According to DFT-PBE, Lu5Cr19C6 (Cmmm) has an a-axis length of 5.214 Å, a unit-cell edge length b of 8.713 Å and a lattice constant c of 16.56 Å.

At the rVV10 level, brucite H2MgO2 (P-3m1) shows a volume per atom of 8.1 Å³/atom. As measured, it has a volume of 8.15 Å³/atom (diffraction).

At the DFT-PBE level, CdZnSeTe (P3m1) ([1-100] axis strained uniaxially by -4.5%) shows a lowest Γ-point phonon frequency excluding acoustic modes (imaginary reported as negative) of 36.85 cm^-1.

At the DFT-PBEsol level, Ti2SiGe3 (C222) ((001) plane strained biaxially by -1%) shows an energy relative to the unstrained structure of 2.858 meV/atom and a mean biaxial stress (tension positive) of -3.027 GPa.

According to PBE+U, Ca2ReCrO6 (Fm-3m) has an a-axis length of 7.815 Å.

According to DFT-PBE, Pd3Ag3Sn2 (Pmm2) ((001) plane strained biaxially by +2%) has a volume per atom of 18.0 Å³/atom.

According to DFT-PBEsol, Li4Mg (C2/m) ((001) plane strained biaxially by +3%) has a density of states within about 0.2 eV of the Fermi energy of 0.503 states/eV per atom, an energy relative to the unstrained structure of 3.559 meV/atom and a mean biaxial stress (tension positive) of 1.066 GPa.

At the optB88-vdW level, PtAgCuAl (Pmmm) shows a density of states within about 0.2 eV of the Fermi energy of 0.371 states/eV per atom and a Fermi velocity averaged over the Fermi surface of 7.354 10⁵ m/s.

At the DFT-PBE level, LaCuMo2O6 (P4/mmm) (remark: without LO-TO splitting) shows a maximum zone-center phonon frequency (no LO-TO splitting) of 648 cm^-1.

At the DFT (LDA) level, TaMo2ReS8 (Pmm2) ((010) plane strained biaxially by +1%) shows a directionally averaged hole effective mass (harmonic mean) of 0.647 m₀.

At the DFT-PBEsol level, CoZnOS (P3m1) ((0001) plane strained biaxially by +2.4%) shows an a-axis length of 3.521 Å, a lattice constant c of 5.606 Å, a density ρ of 4.754 g/cc, an avg. NN distance rNN of 2.055 Å, a shortest S–neighbor distance in the first coordination shell of 2.237 Å and a first-shell S bond distance (max.) of 2.255 Å.

According to DFT-PBEsol, Nb4VC5 (R-3m) has an E_form of -0.59 eV per atom.